compound  symmetry  system  functional  remark  result  experiment
ordered NbBr3.5Cl0.5  Cc  -  DD-r2SCANH with spin-orbit coupling  -  DD-r²SCANH direct–fundamental gap difference Eg,dir − Eg 0.07 eV  -
Cl2 N1 O1  P21  -  PBE+D3  -  formation enthalpy -0.1 eV atom⁻¹  -
Rb2PdBiAs  Ama2  -  r2SCAN  -  formation enthalpy -0.5 eV atom⁻¹  -
AlPO4  P21  -  HSE06  -  average volume per atom 16 Å³/atom  AlPO4 (P3221): volume 12.88 Å³/atom (298 K, diffraction)
Cl6 Cs3 Sc1  Fm-3m  -  PBE  -  magnetic moment per atom 0.0 μB/atom  -
(C2H4O2)2(Cl2)  P-1  -  r2SCAN+D4  -  magnetic moment per atom 0.0 μB/atom  -
Mg1 O4 W1  F-43m  -  r2SCAN  -  magnetic moment per atom 0.0 μB/atom  -
La2NiO3(OH)F  Ama2  -  r2SCAN+U  -  magnetic moment per atom 0.0 μB/atom  -
rhombohedral LaAlO3  R-3c  -  HSE06  -  magnetic moment per atom 0.0 μB/atom  -
H3 Hg1 Ti3  Pm-3n  -  r2SCAN  -  site magnetic moment (max.) 0.22 μB; μ_0M_s 0.20 T; absolute value of the spin polarization at EF 55 %; energy gain of the FM state over the most stable alternative spin configuration 10 meV per magnetic atom  -
Hf2 Os1 P2 Rh1  P21/m  wavelength: 633, thickness: 10  r2SCAN  -  plasma energy (minimum over polarisation directions) 2.04 eV; optical reflectance for 633 nm light 52 %; localised surface plasmon Q factor (−ε1/ε2) for 633 nm light 0.00; L* value 76; a* (CIE 1976 L*a*b*) 1; CIE b* 1  -
KIr2Ge2  I4/mmm  -  r2SCAN  -  average volume per atom 20 Å³/atom  -
Br4 K1 Sc1  I41/a  -  r2SCAN  -  magnetic moment per atom 0.0 μB/atom  -
HfTaCo  Fddd  -  PBE  -  density ρ 13.95 g cm⁻³; energy relative to competing phases 32 meV per atom; cohesive energy of the solid 6.77 eV atom⁻¹; density of states at the Fermi level 0.90 per eV per atom  -
Ir16 Mn10 P3  P4/mmm  -  r2SCAN  the magnetic order is undecided  magnetic moment per atom 0.0 μB/atom  -
Ba1 Tl1 Zn1  P63/mmc  -  r2SCAN  -  density ρ 7.21 g cm⁻³; energy relative to competing phases 62 meV per atom; cohesive energy of the solid 2.22 eV atom⁻¹; density of states at the Fermi level 0.21 per eV per atom  -
Au1 Cl1 I3 Li1  Pc  spin-unpolarized  r2SCAN+rVV10  -  formation enthalpy -0.6 eV atom⁻¹  -
Pd1 Sn1  Fm-3m  -  r2SCAN  -  formation enthalpy -0.2 eV atom⁻¹  -
LiCN  P63mc  -  r2SCAN  -  density ρ 1.18 g cm⁻³; cohesive energy of the solid 4.88 eV atom⁻¹  LiCN (Pnma): density 1.075 g/cm³ (298 K)
Ca1 O3 Re1  R-3c  -  r2SCAN  -  site magnetic moment (max.) 1.20 μB; μ_0M_s 0.00 T  -
Ag2 I6 Te1  C2  -  r2SCAN  -  average volume per atom 40 Å³/atom  -
Y2Cu2O5  Pnn2  -  r2SCAN  -  density ρ 5.39 g cm⁻³; energy relative to competing phases 32 meV per atom; cohesive energy of the solid 5.82 eV atom⁻¹  -
Cu3 Hf2 Zr2  P6/mmm  -  r2SCAN  -  density ρ 9.95 g cm⁻³; cohesive energy of the solid 5.17 eV atom⁻¹; density of states at the Fermi level 1.003 per eV per atom  -
YbHfO3  Pm-3m  -  PBE  -  density ρ 9.49 g cm⁻³; energy relative to competing phases 180 meV per atom; cohesive energy of the solid 6.59 eV atom⁻¹; density of states at the Fermi level 0.06 per eV per atom  -